Relaxed structures from a DFT study of interstitial Mo in BeO (P63mc)

They can include metastable forms and reference structures, such as a clean host or a free molecule. Learned potentials proposed many of the starting structures, and made any amorphous part.

A periodic cell (Be52MoO52, charge +4, net moment 2 μB), relaxed in r2SCAN with forces of up to 0.50 eV/Å left:
105
Lattice="6.7271 6.991 0 -2.6908 9.3213 0 4.0363 2.3303 8.741" pbc="T T T"
Be 1.363 3.899 0.025
Be 0.006 6.214 0.017
Be 2.681 6.228 0.022
Be 1.367 8.554 0.025
Be 3.999 8.591 0.038
Be 2.702 10.878 0.027
Be 5.388 10.882 0.017
Be 4.045 13.149 0.043
Be 1.35 13.195 0.029
Be 0.056 10.896 0.058
Mo 6.731 7.003 0.745
O 1.352 3.881 1.669
O 4.05 3.893 1.703
O 0.004 6.232 1.654
O 2.708 6.22 1.661
O 1.343 8.548 1.669
O 4.054 8.553 1.674
O 0.013 10.878 1.717
O 2.701 10.884 1.704
O 5.403 10.874 1.659
O 4.035 13.207 1.7
O 5.397 6.222 1.887
O 6.749 8.524 1.911
O -1.356 8.57 1.908
Be 2.69 3.127 2.203
Be 1.351 5.449 2.187
Be 3.986 5.431 2.232
Be 0.055 7.736 2.232
Be 2.682 7.766 2.196
Be 1.368 10.085 2.205
Be 4.06 10.118 2.197
Be 6.74 10.159 2.227
Be 2.687 12.42 2.186
Be 5.423 12.418 2.197
Be 5.246 7.865 2.431
Be 4.053 14.599 2.429
Be -1.2 10.179 2.453
O 1.352 5.448 3.833
O 2.699 7.775 3.836
O 5.407 12.427 3.838
O 2.698 3.111 3.897
O 4.032 5.452 3.88
O 0.013 7.755 3.868
O 1.35 10.096 3.9
O 4.056 10.091 3.858
O 6.737 10.114 3.859
O 5.368 7.781 3.959
O 8.105 7.785 4.001
O 2.696 12.424 4.012
O 4.048 14.739 3.958
Be 3.996 3.94 4.302
Be 2.723 10.806 4.282
Be 1.317 3.925 4.36
Be 2.665 6.237 4.37
Be 5.39 6.223 4.433
Be 1.35 8.497 4.364
Be 4.01 8.537 4.421
Be 6.713 8.588 4.431
Be 0.02 10.888 4.394
Be 5.412 10.888 4.375
Be 4.151 13.213 4.405
Be 6.75 13.199 4.396
Be 5.418 15.508 4.437
Be 2.748 12.451 5.915
O 2.668 6.25 6.016
O 1.338 8.514 6.014
O 4.03 8.517 6.041
O 5.422 10.886 6.017
O 8.059 10.909 6.01
O 4.082 13.199 6.03
O 6.729 13.205 6.05
O 4.044 3.927 6.094
O 5.416 6.234 6.05
O 9.407 8.542 6.122
O 6.698 8.573 6.052
O 2.726 10.851 6.096
O 5.379 15.495 6.056
Be 2.62 3.175 6.358
Be 1.359 10.001 6.358
Be 4.031 5.66 6.49
Be 7.889 7.66 6.497
Be 4.23 9.998 6.489
Be 2.676 7.772 6.585
Be 5.382 7.774 6.601
Be 6.743 10.122 6.583
Be 5.415 12.424 6.593
Be 8.061 12.461 6.574
Be 4.042 14.733 6.604
Be 6.723 14.728 6.589
Be 4.131 4.034 7.77
Be 9.287 8.47 7.797
Be 2.87 10.876 7.771
O 4.047 5.502 8.135
O 4.107 10.083 8.134
O 9.444 10.105 8.087
O 8.086 17.108 8.094
O 6.73 5.418 8.248
O 8.022 7.735 8.152
O 2.683 7.787 8.229
O 5.386 7.775 8.234
O 6.761 10.111 8.228
O 2.693 12.425 8.189
O 5.387 12.432 8.244
O 8.088 12.432 8.228
O 6.739 14.77 8.245

A periodic cell (Be52MoO52), relaxed in r2SCAN with forces of up to 0.48 eV/Å left:
105
Lattice="6.7271 6.991 0 -2.6908 9.3213 0 4.0363 2.3303 8.741" pbc="T T T"
Be 1.38 3.991 0.004
Be -0.041 6.217 0.003
Be 1.452 8.535 0.013
Be 2.733 10.846 0.01
Be 0.154 10.933 0.047
Be 5.369 10.907 0.008
Be 0.404 1.946 0.106
Be -0.811 8.69 0.115
Mo 6.699 6.969 0.64
O 5.096 6.062 1.624
O 2.628 6.231 1.646
O 0.371 1.835 1.651
O 4.018 3.849 1.651
O 1.395 3.995 1.652
O -0.017 6.245 1.651
O 1.472 8.549 1.658
O 4.086 8.536 1.659
O -0.923 8.72 1.659
O 0.161 10.941 1.678
O 2.758 10.868 1.661
O 5.406 10.907 1.653
O 4.006 13.214 1.662
Be 2.704 3.128 2.204
Be 3.881 5.356 2.211
Be 1.321 5.489 2.2
Be 5.283 7.606 2.226
Be 0.127 7.768 2.232
Be 2.74 7.764 2.195
Be 1.432 10.098 2.205
Be 4.087 10.091 2.192
Be 6.781 10.222 2.222
Be 2.679 12.409 2.194
Be 5.364 12.469 2.187
Be 3.819 14.729 2.22
Be -1.181 10.184 2.271
O 1.33 5.45 3.845
O 5.368 7.747 3.824
O 2.705 7.757 3.842
O 1.362 10.086 3.85
O 4.041 10.096 3.848
O 6.72 10.127 3.845
O 5.369 12.441 3.836
O 4.003 14.749 3.82
O 2.679 3.108 3.85
O 3.995 5.41 3.867
O 0.019 7.754 3.854
O 8.082 7.771 3.858
O 2.674 12.418 3.856
Be 6.716 8.552 4.329
Be 5.377 15.521 4.332
Be 1.336 3.896 4.378
Be 4.017 3.867 4.405
Be 2.671 6.214 4.388
Be 5.357 6.2 4.379
Be 1.354 8.533 4.382
Be 4.029 8.543 4.371
Be 0.004 10.87 4.374
Be 2.688 10.865 4.394
Be 5.376 10.888 4.371
Be 4.025 13.196 4.372
Be 6.719 13.202 4.383
O 2.675 6.215 6.027
O 5.369 6.21 6.009
O 1.326 8.515 6.005
O 4.011 8.54 6.01
O 6.681 8.548 5.974
O 9.366 8.514 5.971
O 5.367 10.879 6.008
O 8.048 10.88 6.001
O 4.033 13.195 6.014
O 6.72 13.187 6.023
O 5.358 15.498 5.981
O 4.019 3.87 6.072
O 2.666 10.862 6.064
Be 4.017 5.449 6.539
Be 7.99 7.723 6.467
Be 5.35 7.774 6.533
Be 1.272 10.065 6.55
Be 4.034 10.088 6.532
Be 6.713 10.094 6.535
Be 9.363 10.053 6.543
Be 4.02 14.744 6.539
Be 6.706 14.735 6.55
Be 2.663 7.773 6.559
Be 2.693 12.422 6.557
Be 5.386 12.418 6.551
Be 8.069 12.414 6.559
O 7.815 7.631 8.115
O 9.137 9.892 8.092
O 7.724 16.926 8.101
O 6.701 5.427 8.2
O 4.054 5.567 8.173
O 2.644 7.8 8.21
O 5.318 7.799 8.182
O 4.144 10.064 8.167
O 6.712 10.084 8.187
O 5.439 12.406 8.212
O 8.104 12.404 8.21
O 2.883 12.521 8.211
O 6.674 14.688 8.206
Be 9.062 8.35 8.515
Be 6.63 8.551 8.728
Be 8.076 10.836 8.737
Be 5.335 15.474 8.737
Be 7.994 15.524 8.74

A periodic cell (Be52MoO52, charge -2, net moment 2 μB), relaxed in r2SCAN with forces of up to 0.45 eV/Å left:
105
Lattice="6.7271 6.991 0 -2.6908 9.3213 0 4.0363 2.3303 8.741" pbc="T T T"
Be 0.032 6.205 0.033
Be 1.399 8.529 0.039
Be 2.715 10.85 0.018
Be 0.021 10.883 0.028
Be 5.402 10.87 0.023
Be 4.092 8.476 0.073
Be 4.033 13.198 0.055
Be 2.871 6.246 0.17
O 4.398 6.418 0.823
Mo 6.242 6.461 1.477
O 4.019 3.87 1.606
O -1.037 8.726 1.583
O 6.847 8.682 1.648
O 1.363 3.937 1.672
O -0.065 6.216 1.684
O 1.398 8.561 1.678
O 4.014 8.662 1.732
O 2.656 10.837 1.666
O 5.431 10.832 1.682
O 0.059 10.95 1.682
O 4.048 12.851 1.692
O 2.484 6.276 1.804
Be 4.174 5.484 2.098
Be 2.702 3.172 2.184
Be 1.293 5.466 2.247
Be 0.049 7.778 2.187
Be 1.345 10.086 2.196
Be 6.791 10.146 2.202
Be -1.249 10.175 2.224
Be 4.024 10.154 2.225
Be 2.605 12.344 2.169
Be 5.423 12.335 2.231
Be 2.7 7.777 2.25
Be 5.33 8.068 2.424
Be 3.825 14.123 2.514
Be 5.423 6.297 3.672
O 2.703 3.136 3.848
O 0.036 7.756 3.835
O 2.68 12.434 3.847
O 1.326 5.451 3.899
O 3.997 5.469 3.86
O 2.705 7.811 3.906
O 8.089 7.779 3.869
O 1.349 10.106 3.856
O 6.758 10.135 3.857
O 4.027 10.156 3.885
O 5.406 12.398 3.894
O 5.351 7.969 4.01
O 4.109 14.608 3.985
Be 5.394 15.48 4.336
Be 1.357 3.917 4.385
Be 4.058 3.96 4.362
Be 2.71 6.237 4.386
Be 1.351 8.544 4.388
Be 6.736 8.596 4.415
Be 0.017 10.903 4.366
Be 2.686 10.896 4.39
Be 5.406 10.868 4.415
Be 6.737 13.203 4.412
Be 4.008 8.602 4.488
Be 4.059 13.128 4.504
O 5.411 15.457 5.935
O 4.085 3.921 5.991
O 1.346 8.538 6.026
O 6.74 8.588 6.011
O 9.44 8.561 6.002
O 2.705 10.885 6.029
O 8.082 10.9 6.011
O 2.699 6.233 6.054
O 4.018 8.57 6.105
O 5.405 10.868 6.055
O 4.056 13.154 6.09
O 6.739 13.195 6.059
O 5.418 6.248 6.166
Be 8.023 7.683 6.372
Be 2.729 3.187 6.474
Be 4.1 5.497 6.546
Be 1.375 10.086 6.524
Be 4.017 14.769 6.544
Be 2.696 7.77 6.604
Be 5.416 7.758 6.607
Be 4.061 10.1 6.592
Be 6.762 10.096 6.595
Be 2.693 12.44 6.573
Be 5.405 12.412 6.609
Be 8.101 12.433 6.594
Be 6.732 14.748 6.564
O 7.98 7.537 7.875
O 9.467 10.201 8.046
O 8.095 17.065 8.131
O 6.732 5.39 8.222
O 4.051 5.469 8.219
O 2.698 7.77 8.241
Be 9.182 8.514 8.242
O 4.086 10.097 8.216
O 6.762 10.117 8.22
O 5.402 12.413 8.24
O 8.094 12.427 8.241
O 2.716 12.45 8.194
O 6.748 14.724 8.21
O 5.407 7.801 8.267
Be 4.062 3.934 8.718
Be 5.408 6.253 8.733
Be 2.803 10.91 8.722
Be 5.378 15.494 8.682

A periodic cell (Be52MoO52, charge -4), relaxed in r2SCAN with forces of up to 0.35 eV/Å left:
105
Lattice="6.7271 6.991 0 -2.6908 9.3213 0 4.0363 2.3303 8.741" pbc="T T T"
Be 2.686 6.235 0.035
Be 1.319 8.538 0.028
Be -0.03 0.993 0.173
Be 4 13.755 0.401
O 1.338 3.924 1.642
O 4.022 3.894 1.635
O 2.41 6.278 1.565
O 4.646 6.66 1.616
O 1.458 8.52 1.646
O 3.986 8.788 1.617
O 2.564 10.803 1.637
O 5.484 10.794 1.639
O 0.061 11.079 1.644
O -0.066 6.199 1.658
O 6.792 8.604 1.716
O -0.783 8.937 1.741
O 4.027 12.568 1.757
Mo 3.967 15.616 1.768
Be 1.299 5.47 2.149
Be 2.762 7.711 2.1
Be 1.282 10.039 2.134
Be 4.012 10.232 2.143
Be 2.699 3.242 2.162
Be 4.598 5.287 2.243
Be 0.045 7.771 2.172
Be 5.166 7.95 2.245
Be 6.777 10.098 2.156
Be 2.567 12.289 2.151
Be 5.46 12.291 2.179
Be -1.165 10.291 2.267
Be 3.915 13.857 2.522
O 2.693 3.152 3.83
O 1.348 5.449 3.836
O 0.031 7.73 3.845
O 2.738 7.763 3.796
O 1.33 10.09 3.815
O 4.042 10.132 3.822
O 6.747 10.12 3.849
O 4.067 5.419 3.877
O 5.373 7.836 3.885
O 8.084 7.818 3.894
O 2.673 12.417 3.869
O 5.414 12.393 3.894
O 4.114 14.628 4.094
Be 2.729 6.215 4.324
Be 5.428 6.184 4.333
Be 1.369 8.497 4.308
Be 2.693 10.872 4.336
Be 1.349 3.918 4.366
Be 4.042 3.907 4.392
Be 4.023 8.565 4.384
Be 6.732 8.574 4.386
Be 0.001 10.916 4.356
Be 5.398 10.861 4.389
Be 6.745 13.204 4.394
Be 5.428 15.511 4.378
Be 4.072 13.117 4.536
O 1.353 8.488 5.907
O 9.402 8.599 5.938
O 2.718 10.89 5.935
O 4.047 3.904 6.008
O 2.692 6.227 5.989
O 5.399 6.245 6.015
O 4.025 8.57 6.008
O 6.727 8.577 6.02
O 5.386 10.873 6.028
O 8.061 10.913 5.992
O 6.72 13.207 6.034
O 5.415 15.567 6.031
O 4.054 13.174 6.097
Be 1.343 10.062 6.337
Be 2.691 3.151 6.53
Be 4.044 5.468 6.59
Be 2.674 7.786 6.596
Be 5.376 7.786 6.562
Be 8.087 7.796 6.559
Be 4.019 10.105 6.576
Be 6.736 10.115 6.574
Be 2.675 12.431 6.57
Be 5.395 12.419 6.609
Be 8.085 12.466 6.559
Be 4.048 14.792 6.563
Be 6.748 14.789 6.61
O 1.332 10.018 7.801
O 9.344 10.185 8.09
O 2.724 12.462 8.133
O 4.043 5.544 8.152
O 6.707 5.475 8.188
O 2.731 7.774 8.182
O 5.379 7.802 8.167
O 8.046 7.786 8.156
O 4.033 10.103 8.183
O 6.727 10.144 8.182
O 5.366 12.424 8.217
O 8.061 12.489 8.181
O 6.641 14.748 8.195
Be 5.342 6.241 8.701
Be 3.987 8.563 8.73
Be 9.495 8.552 8.688
Be 2.481 10.827 8.669
Be 8.073 10.934 8.727
Be 4.008 13.24 8.733
Be 9.461 13.245 8.705
Be 6.707 13.255 8.733
Be 5.397 15.585 8.723

A periodic cell (Be52MoO52, charge +6), relaxed in r2SCAN with forces of up to 0.37 eV/Å left:
105
Lattice="6.7271 6.991 0 -2.6908 9.3213 0 4.0363 2.3303 8.741" pbc="T T T"
Be 1.353 3.896 0.021
Be -0.002 6.205 0.014
Be 2.679 6.226 0.015
Be 1.346 8.547 0.016
Be 3.962 8.596 0.048
Be 2.693 10.874 0.023
Be 5.376 10.88 0.014
Be 1.347 13.197 0.022
Be 0.067 10.904 0.062
Be 4.035 13.127 0.055
Mo 6.698 6.999 0.814
O 1.35 3.876 1.683
O 4.04 3.894 1.719
O -0.009 6.222 1.659
O 2.698 6.221 1.662
O 1.321 8.55 1.686
O 4.016 8.561 1.685
O 2.683 10.875 1.731
O 5.395 10.864 1.663
O 4.026 13.177 1.714
O 5.385 6.232 1.825
O 6.732 8.527 1.825
O -1.38 8.562 1.825
O 0.023 10.883 1.752
Be 2.687 3.144 2.201
Be 3.918 5.403 2.242
Be 1.341 5.452 2.192
Be 0.096 7.689 2.243
Be 2.656 7.761 2.202
Be 1.377 10.073 2.188
Be 4.05 10.128 2.202
Be 6.731 10.23 2.244
Be 2.675 12.408 2.185
Be 5.418 12.399 2.211
Be 5.133 7.891 2.467
Be -1.146 10.195 2.465
Be 4.048 14.508 2.455
O 1.343 5.454 3.837
O 2.693 7.767 3.839
O 6.729 10.098 3.849
O 5.401 12.421 3.85
O 4.042 5.458 3.868
O -0.016 7.756 3.854
O 5.367 7.78 3.946
O 4.059 10.084 3.861
O 4.042 14.743 3.943
O 2.695 3.119 3.973
O 8.082 7.774 3.966
O 1.346 10.095 4.019
O 2.701 12.429 3.999
Be 2.759 10.841 4.225
Be 4.036 3.952 4.273
Be 1.269 3.954 4.365
Be 2.662 6.231 4.385
Be 1.34 8.418 4.369
Be 3.991 8.541 4.446
Be -0.027 10.886 4.369
Be 5.404 10.885 4.392
Be 4.153 13.204 4.43
Be 6.734 13.19 4.413
Be 5.385 6.225 4.453
Be 6.695 8.59 4.452
Be 5.404 15.497 4.46
Be 1.366 10.026 5.898
Be 2.747 12.443 5.941
Be 2.635 3.167 6.031
O 2.665 6.248 6.019
O 1.328 8.508 6.018
O 4.024 8.518 6.046
O 5.419 10.883 6.024
O 8.048 10.909 6.019
O 4.069 13.195 6.05
O 4.046 3.909 6.117
O 5.409 6.232 6.053
O 9.416 8.549 6.118
O 6.693 8.57 6.052
O 2.713 10.859 6.127
O 6.724 13.206 6.057
O 5.37 15.495 6.058
Be 4.025 5.682 6.515
Be 7.853 7.643 6.528
Be 4.236 9.995 6.511
Be 2.664 7.779 6.597
Be 5.372 7.774 6.609
Be 6.74 10.12 6.596
Be 5.416 12.42 6.602
Be 8.059 12.461 6.585
Be 4.032 14.729 6.614
Be 6.718 14.731 6.603
Be 4.07 4.024 7.745
Be 9.323 8.449 7.741
Be 2.801 10.802 7.754
O 4.035 5.491 8.143
O 8.036 7.738 8.149
O 4.084 10.079 8.147
O 2.672 7.787 8.235
O 5.382 7.768 8.238
O 6.751 10.107 8.235
O 9.488 10.062 8.246
O 8.079 12.423 8.238
O 6.719 5.41 8.258
O 2.634 12.391 8.292
O 5.37 12.428 8.258
O 6.731 14.768 8.257
O 8.073 17.156 8.286

A periodic cell (Be52MoO52, charge +1, net moment 1 μB), relaxed in r2SCAN with forces of up to 0.69 eV/Å left:
105
Lattice="6.7271 6.991 0 -2.6908 9.3213 0 4.0363 2.3303 8.741" pbc="T T T"
Be 1.351 3.9 0.015
Be -0.003 6.201 0.015
Be 2.672 6.226 0.011
Be 1.353 8.552 0.02
Be 4 8.575 0.01
Be 0.023 10.891 0.014
Be 2.682 10.88 0.017
Be 5.363 10.89 0.016
Be 1.335 13.199 0.015
Be 4.026 13.172 0.012
Mo 6.715 7 0.651
O -0.007 6.223 1.648
O 1.335 3.887 1.657
O 4.021 3.889 1.664
O 2.687 6.216 1.651
O 1.338 8.544 1.66
O 4.039 8.55 1.657
O -0.016 10.87 1.671
O 2.682 10.88 1.668
O 5.377 10.883 1.653
O 4.024 13.218 1.662
O 5.351 6.21 1.994
O -1.335 8.541 1.992
O 6.722 8.567 1.994
Be 2.675 3.112 2.186
Be 1.336 5.447 2.178
Be 4.013 5.44 2.229
Be 0.001 7.759 2.229
Be 2.688 7.766 2.182
Be 1.338 10.093 2.188
Be 4.038 10.105 2.186
Be 6.717 10.116 2.226
Be 2.678 12.436 2.186
Be 5.382 12.436 2.185
Be 5.308 7.811 2.378
Be -1.296 10.134 2.384
Be 4.026 14.691 2.374
O 1.335 5.45 3.823
O 2.691 7.769 3.826
O 4.033 10.102 3.843
O 5.379 12.435 3.831
O 2.681 3.107 3.86
O 3.991 5.427 3.896
O 0.023 7.741 3.881
O 1.339 10.098 3.86
O 6.714 10.145 3.876
O 2.682 12.43 3.856
O 5.342 7.793 3.973
O 8.092 7.787 3.991
O 4.027 14.73 3.966
Be 1.314 3.918 4.347
Be 4.023 3.9 4.341
Be 1.345 8.509 4.349
Be 2.699 10.869 4.32
Be 2.661 6.223 4.366
Be 5.366 6.216 4.393
Be 4.005 8.547 4.404
Be 6.703 8.585 4.393
Be 0.002 10.884 4.383
Be 5.382 10.896 4.367
Be 4.058 13.197 4.386
Be 6.725 13.2 4.383
Be 5.395 15.51 4.394
O 4.035 3.913 6.034
O 2.663 6.236 6.016
O 5.388 6.23 6.044
O 1.337 8.504 5.981
O 4.012 8.535 6.038
O 6.695 8.573 6.043
O 2.709 10.862 6.02
O 5.386 10.888 6.016
O 8.035 10.915 5.979
O 4.071 13.206 6.004
O 6.718 13.201 6.038
O 5.377 15.513 6.042
O 9.404 8.548 6.071
Be 2.619 3.172 6.392
Be 1.352 10.017 6.388
Be 2.75 12.461 6.392
Be 4.025 5.554 6.479
Be 7.96 7.713 6.476
Be 4.122 10.052 6.484
Be 2.67 7.768 6.569
Be 5.369 7.776 6.574
Be 6.721 10.119 6.561
Be 5.393 12.43 6.57
Be 8.053 12.45 6.562
Be 6.716 14.742 6.563
Be 4.035 14.751 6.565
Be 9.307 8.492 8.025
O 9.312 10.177 8.002
O 2.777 12.48 8.007
O 8.076 16.972 8
Be 4.029 4.018 8.087
O 4.026 5.524 8.146
O 8 7.735 8.144
O 4.102 10.064 8.146
Be 2.793 10.809 8.095
O 6.721 5.434 8.222
O 2.68 7.77 8.217
O 5.375 7.772 8.22
O 6.723 10.112 8.215
O 5.383 12.429 8.223
O 8.06 12.446 8.216
O 6.715 14.755 8.22

A periodic cell (Be52MoO52, charge +3, net moment 3 μB), relaxed in r2SCAN with forces of up to 0.39 eV/Å left:
105
Lattice="6.7271 6.991 0 -2.6908 9.3213 0 4.0363 2.3303 8.741" pbc="T T T"
Be 1.366 3.898 0.027
Be 0.01 6.204 0.024
Be 2.685 6.228 0.025
Be 1.368 8.554 0.028
Be 4.005 8.582 0.037
Be 0.059 10.899 0.046
Be 2.703 10.878 0.028
Be 5.379 10.889 0.024
Be 1.353 13.196 0.029
Be 4.04 13.157 0.042
Mo 6.741 7 0.685
O 1.352 3.883 1.667
O 4.042 3.893 1.683
O 0.006 6.229 1.654
O 2.708 6.217 1.66
O 1.351 8.546 1.668
O 4.063 8.547 1.676
O -0.001 10.869 1.702
O 2.699 10.88 1.687
O 5.397 10.879 1.66
O 4.039 13.223 1.686
O 5.396 6.223 1.938
O 6.74 8.536 1.939
O -1.347 8.556 1.939
Be 2.693 3.123 2.197
Be 1.351 5.449 2.188
Be 4.015 5.437 2.224
Be 0.033 7.75 2.225
Be 2.696 7.765 2.194
Be 1.365 10.089 2.199
Be 4.056 10.113 2.197
Be 6.737 10.134 2.22
Be 2.692 12.428 2.197
Be 5.409 12.429 2.198
Be 5.285 7.834 2.431
Be -1.242 10.155 2.439
Be 4.044 14.644 2.43
O 1.352 5.45 3.832
O 2.701 7.773 3.835
O 5.397 12.43 3.842
O 2.707 3.112 3.895
O 4.028 5.437 3.894
O 0.023 7.753 3.872
O 1.358 10.103 3.896
O 4.049 10.1 3.862
O 6.737 10.125 3.864
O 2.7 12.427 3.897
O 5.362 7.791 3.978
O 8.108 7.786 4.005
O 4.046 14.729 3.977
Be 4.046 3.913 4.316
Be 2.725 10.862 4.301
Be 1.324 3.924 4.35
Be 2.673 6.23 4.364
Be 5.389 6.22 4.419
Be 1.355 8.501 4.355
Be 4.011 8.544 4.416
Be 6.714 8.591 4.42
Be 0.022 10.887 4.376
Be 5.41 10.893 4.367
Be 4.09 13.187 4.404
Be 6.741 13.201 4.387
Be 5.415 15.502 4.422
O 2.672 6.249 6.016
O 1.343 8.51 6.002
O 4.03 8.522 6.044
O 5.423 10.888 6.017
O 8.057 10.913 5.998
O 4.086 13.2 6.028
O 6.735 13.204 6.046
O 4.052 3.928 6.101
O 5.416 6.237 6.051
O 9.408 8.543 6.111
O 6.701 8.577 6.053
O 2.733 10.856 6.097
O 5.386 15.5 6.053
Be 2.619 3.176 6.352
Be 1.359 10.001 6.351
Be 2.783 12.47 6.352
Be 4.037 5.648 6.481
Be 7.902 7.67 6.483
Be 4.222 10.008 6.482
Be 2.678 7.772 6.581
Be 5.384 7.776 6.596
Be 6.744 10.124 6.58
Be 5.425 12.428 6.584
Be 8.065 12.459 6.571
Be 4.051 14.743 6.589
Be 6.727 14.73 6.582
Be 4.051 4.049 7.807
Be 9.289 8.472 7.801
Be 2.837 10.798 7.81
O 4.04 5.514 8.14
O 8.021 7.735 8.143
O 4.11 10.072 8.139
O 9.398 10.127 8.056
O 2.733 12.447 8.062
O 8.082 17.055 8.058
O 6.733 5.423 8.237
O 2.686 7.784 8.226
O 5.389 7.772 8.232
O 6.753 10.112 8.227
O 5.391 12.43 8.237
O 8.085 12.433 8.225
O 6.737 14.764 8.235

A periodic cell (Be52MoO52, charge +5, net moment 1 μB), relaxed in r2SCAN with forces of up to 0.37 eV/Å left:
105
Lattice="6.7271 6.991 0 -2.6908 9.3213 0 4.0363 2.3303 8.741" pbc="T T T"
Be 1.356 3.896 0.023
Be -0.003 6.206 0.016
Be 2.679 6.221 0.017
Be 1.346 8.548 0.017
Be 3.972 8.585 0.027
Be 0.059 10.886 0.049
Be 2.699 10.879 0.03
Be 5.375 10.884 0.016
Be 1.346 13.191 0.033
Be 4.038 13.159 0.068
Mo 6.72 7.084 0.78
O 1.345 3.874 1.673
O 4.04 3.89 1.705
O -0.007 6.22 1.656
O 2.7 6.213 1.661
O 4.021 8.544 1.666
O 1.324 8.55 1.683
O 0.026 10.868 1.73
O 2.693 10.877 1.73
O 5.394 10.865 1.662
O 4.025 13.189 1.72
O 6.724 8.548 1.823
O 5.399 6.225 1.862
O -1.384 8.55 1.871
Be 2.685 3.133 2.209
Be 1.343 5.448 2.19
Be 3.967 5.415 2.227
Be 0.054 7.707 2.225
Be 2.651 7.755 2.191
Be 1.38 10.079 2.189
Be 4.059 10.11 2.2
Be 2.678 12.423 2.202
Be 5.406 12.413 2.207
Be 6.732 10.216 2.25
Be 4.027 14.586 2.427
Be 5.099 7.781 2.457
Be -1.105 10.103 2.461
O 1.342 5.448 3.837
O 2.691 7.767 3.831
O 5.398 12.42 3.847
O 2.688 3.12 3.898
O 4.029 5.451 3.877
O -0.01 7.751 3.856
O 5.36 7.776 3.95
O 4.058 10.084 3.858
O 6.732 10.106 3.857
O 8.084 7.774 3.974
O 1.341 10.102 4.018
O 2.692 12.429 3.996
O 4.041 14.739 3.956
Be 2.755 10.847 4.238
Be 4.001 3.939 4.309
Be 1.309 3.931 4.371
Be 2.661 6.227 4.377
Be 5.385 6.209 4.445
Be 1.337 8.429 4.362
Be 3.995 8.54 4.436
Be 6.695 8.588 4.433
Be -0.04 10.928 4.389
Be 5.408 10.886 4.386
Be 4.138 13.208 4.414
Be 6.734 13.187 4.404
Be 5.4 15.491 4.456
Be 1.355 10.03 5.906
O 2.657 6.254 6.019
O 1.326 8.506 6.017
O 4.021 8.517 6.043
O 6.69 8.571 6.046
O 5.416 10.885 6.021
O 8.05 10.907 6.018
Be 2.745 12.445 5.987
O 4.076 13.197 6.042
O 4.038 3.919 6.101
O 5.409 6.233 6.053
O 9.405 8.542 6.123
O 2.714 10.852 6.119
O 6.723 13.207 6.055
O 5.372 15.495 6.063
Be 2.612 3.171 6.37
Be 4.02 5.679 6.5
Be 7.866 7.655 6.52
Be 4.226 9.997 6.509
Be 2.661 7.784 6.598
Be 5.373 7.774 6.604
Be 6.734 10.12 6.588
Be 5.414 12.422 6.6
Be 8.054 12.462 6.58
Be 4.035 14.73 6.611
Be 6.719 14.733 6.606
Be 4.129 4.037 7.741
Be 9.34 8.404 7.776
Be 2.794 10.807 7.771
O 4.037 5.502 8.139
O 4.088 10.076 8.144
O 9.453 10.086 8.115
O 8.027 7.728 8.152
O 2.67 7.79 8.236
O 5.381 7.768 8.234
O 6.743 10.103 8.231
O 2.673 12.41 8.219
O 8.078 12.427 8.236
O 6.722 5.408 8.255
O 5.386 12.43 8.254
O 6.737 14.773 8.259
O 8.08 17.164 8.288

A periodic cell (Be52MoO52, charge +6), relaxed in r2SCAN with forces of up to 0.49 eV/Å left:
105
Lattice="6.7271 6.991 0 -2.6908 9.3213 0 4.0363 2.3303 8.741" pbc="T T T"
Be -0.003 6.214 0.022
Be 2.729 6.203 0.022
Be 5.38 6.21 0.026
Be 4.008 8.52 0.028
Be 5.389 10.877 0.03
Be 1.394 8.328 0.095
Be -1.378 8.352 0.092
Be 2.893 10.906 0.105
Be 1.501 13.311 0.091
Be 1.293 2.355 1.336
O -0.086 10.908 1.588
O 1.346 3.827 1.671
O 4.093 3.896 1.712
O 0.017 6.183 1.69
O 2.702 6.192 1.669
O 5.404 6.23 1.695
O -1.349 8.478 1.713
O 1.349 8.512 1.686
O 4.041 8.533 1.673
O 6.764 8.578 1.672
O 2.687 10.868 1.712
O 5.357 10.887 1.701
O 4.041 13.192 1.953
Be 1.38 5.491 2.24
Be 4.046 5.483 2.221
Be 0.037 7.721 2.236
Be 2.714 7.74 2.239
Be 5.32 7.751 2.241
Be 1.413 10.014 2.241
Be 4.022 10.053 2.226
Be 2.661 12.375 2.239
Be 5.446 12.405 2.191
Be 4.009 14.8 2.214
Be 2.836 3.225 2.332
Be -1.351 9.904 2.33
Be 6.548 10.179 2.372
O 1.372 5.414 3.847
O 4.028 5.451 3.845
O 0.039 7.757 3.849
O 5.392 7.776 3.849
O 1.332 10.074 3.833
O 4.033 10.055 3.844
Be 4.052 13.191 3.768
O 2.694 3.106 3.867
O 2.7 7.753 3.871
O 8.097 7.752 3.865
O 6.723 10.076 3.892
O 2.682 12.408 4.014
O 5.407 12.402 4.02
O 4.048 14.763 4.017
Be 1.338 3.884 4.435
Be 3.949 3.959 4.388
Be 2.691 6.222 4.415
Be 5.289 6.274 4.362
Be 1.378 8.523 4.417
Be 4.029 8.513 4.415
Be 6.737 8.515 4.434
Be 2.689 10.732 4.364
Be 5.355 10.733 4.405
Be 0.021 10.867 4.424
Be 6.853 13.246 4.367
Be 5.514 15.561 4.393
Be 2.618 12.363 5.809
Be 5.48 12.368 5.795
Be 4.044 14.839 5.81
O 4.023 3.892 6.023
O 5.368 6.221 6.018
O 9.433 8.53 6.047
O 2.69 10.829 6.011
O 5.374 10.836 6.027
O 6.767 13.205 6.019
O 5.423 15.522 6.024
O 2.705 6.202 6.064
O 1.356 8.53 6.066
O 4.04 8.536 6.055
O 6.746 8.524 6.05
O 8.071 10.867 6.052
O 4.049 13.185 6.243
Be 4.038 5.439 6.532
Be 2.665 3.077 6.557
Be 2.706 7.753 6.57
Be 5.393 7.794 6.556
Be 8.084 7.764 6.583
Be 1.338 10.078 6.575
Be 4.033 10.069 6.569
Be 6.745 10.076 6.582
Be 8.099 12.406 6.587
Be 6.756 14.742 6.561
Mo 4.092 13.152 8.127
O 5.377 7.817 8.22
O 8.1 7.759 8.242
O 4.031 10.117 8.248
O 6.741 10.058 8.23
O 9.373 10.067 8.216
O 4.099 5.406 8.258
O 6.752 5.584 8.328
O 2.701 7.756 8.274
O 2.547 12.323 8.328
O 8.13 12.414 8.252
O 6.737 14.725 8.273
O 8.062 17.038 8.27
O 5.584 12.312 8.364
Be 3.823 3.889 8.699
Be 5.285 6.387 8.699
Be 8.091 15.506 8.671
